First-principles data

ScV2N2Br (P-6m2), +3% uniaxial strain along [1-100]
functional: PET-OMat-S (machine-learned potential)
volume: 13.6 Å³/atom

CsCl-type CsBr (Pm-3m)
functional: r²SCAN
volume: 40.5 Å³/atom

tausonite (SrTiO3)
functional: optB88-vdW
volume: 12.2 Å³/atom
measured: volume 11.91 Å³/atom (diffraction)

ordered CdS0.6Se0.4 (R3m)
functional: GGA-PBE
volume: 27.5 Å³/atom

ScVMo2 (P2/m)
functional: revPBE
volume: 16.6 Å³/atom

Ba2TiSnO6 (Fm-3m)
functional: LDA
volume: 12.9 Å³/atom

corundum-type Mg4Ta2O9, +1.2% (11-20) biaxial strain
functional: GGA-PBEsol
volume: 10.9 Å³/atom
measured: unstrained Mg4Ta2O9 (P-3c1): volume 10.82 Å³/atom (diffraction)

ordered Si0.5Sn0.5 (Cm)
functional: r²SCAN
volume: 26.9 Å³/atom